| Compound | Space group | System | Theory | Remark | Calculated band gap Eg [eV] | experiment |
|---|---|---|---|---|---|---|
| Co2FeNi2Pt5 | P2/m, no. 10 | (110) slab, t_film = 6.9 Å | HSE06 hybrid DFT | - | 0.00 | - |
| BaSSe | Cmcm, no. 63 | sheet, 2 monolayers | HSEsol | - | 1.93 | - |
| Ir10NiPd | I4/mmm, no. 139 | - | DFT (PBEsol) | - | 0.00 | - |
| GeHgK2Se4 | I-42m, no. 121 | (100) slab, t_film = 7.9 Å | DFT (PBEsol) | - | 1.92 | - |
| Au5Pd4 | - | (001) film, t_film ≈ 12 Å, surface ∥ parent {100}_cubic, outermost Au → Zn | r2SCAN meta-GGA | - | 0.00 | - |
| GeBi2Se4 | R-3m | sheet, 2 layers | r2SCAN+rVV10 | - | 0.78 | - |
| HfTiNbN3 | P3m1 | (11-20) surface, 9.3 Å film | HSEsol+SOC | - | 0.00 | - |
| As2CoO6 | P-31m, no. 162 | (10-11) slab, t_film = 9.1 Å | HISS | not the ground state | 4.93 | - |
| Zr2TaC2N | P3m1 | (11-20) surface, 4.8 Å film | HSE06 hybrid DFT | - | 0.00 | - |
| Zr4Se2TeS5 | Cm | - | vdW-DF-cx | - | 0.35 | - |
| CoNiPt2 | - | (100) film, film thickness ca. 9 Å, Miller indices {110} in the underlying tetragonal lattice, Ru substitution at the outermost Pt positions | HSE06 hybrid DFT | - | 0.00 | - |
| AuCuGa2La | P4/nmm, no. 129 | (110) slab, t_film = 6.5 Å | r2SCAN+rVV10 | - | 0.00 | - |
| HKO | P21/c, no. 14 | (010) slab, t_film = 9.8 Å | HSEsol | - | 4.36 | - |
| HfS2Se4Sn2 | C2/m, no. 12 | - | HSE06+D3 | - | 0.98 | - |
| Cu2MgSe4Si | I-42m, no. 121 | (100) slab, t_film = 8.5 Å | HSE06 hybrid DFT | doubtful: the cells may differ in a second way, such as a distortion that only some of them made, so their differences needn't come from the stated change | 1.63 | - |
| AsCd2IMg2Se2 | P1, no. 1 | - | HSE06 hybrid DFT | - | 2.07 | - |
| LiPbYb | P-6m2, no. 187 | (11-20) slab, t_film = 9.7 Å | r2SCAN+rVV10 | - | 0.00 | - |
| La2MgY | C2/m, no. 12 | (100) slab, t_film = 10.5 Å | HSE06 hybrid DFT | - | 0.00 | - |
| arsenopyrite-type rhodium diphosphide | P21/c, no. 14 | (100) slab, t_film = 10.6 Å | HSE06 hybrid DFT | - | 0.32 | bulk RhP2 (P21/c): optical gap 1.0 eV (powder, 298 K, approximate, diffuse reflectance) |
| Cl6Cu2Sn | R-3, no. 148 | sheet, 1L nanosheet | vdW-DF-cx | - | 0.61 | - |
| BaGaPd | - | (110) film, ca. 10 Å thick, in the ordered crystal's own setting, outermost Ba sites occupied by Sr | HSE06 hybrid DFT | - | 0.00 | - |
| Cs2S4SrZn2 | C2/m, no. 12 | (010) slab, t_film = 6.1 Å | HISS | - | 2.03 | - |
| BiInSe3 | Pnma | (010) surface, 8.2 Å film | HSE12s | doubtful: the step to a band edge, which was taken from another method's bands, may not hold here | 2.21 | BiInSe3 (alloy, R-3m): band gap 0.85 eV (film, optical) |
| AgAu3Sc2 | P4mm, no. 99 | (110) slab, t_film = 5.0 Å | HSEsol | - | 0.00 | - |
| Ga2SnSrZn | Imm2, no. 44 | - | r2SCAN+SOC | - | 0.00 | - |
| Ba6IrPt | R-3 | (11-20) surface, 11.4 Å film | HSE06 hybrid DFT | - | 0.00 | - |
| FeNiTe8Y10 | P4/m, no. 83 | - | DFT (PBEsol) | - | 0.00 | - |
| In2NZr6 | Fm-3m, no. 225 | (111) slab, t_film = 15.4 Å | optPBE-vdW | - | 0.00 | - |
| ordered Ga0.5Al0.5Sb | I-42d, no. 122 | (110) slab, t_film = 8.7 Å | HISS+SOC | - | 1.33 | - |
| MgGe2O3 | C2/m | - | r2SCANh | - | 2.90 | - |
| Br3Rb2Tl | Immm, no. 71 | (100) slab, t_film = 9.5 Å | r2SCAN meta-GGA | - | 4.06 | - |
| Fr2VOF5 | I4mm | - | HSE06 hybrid DFT | - | 4.93 | - |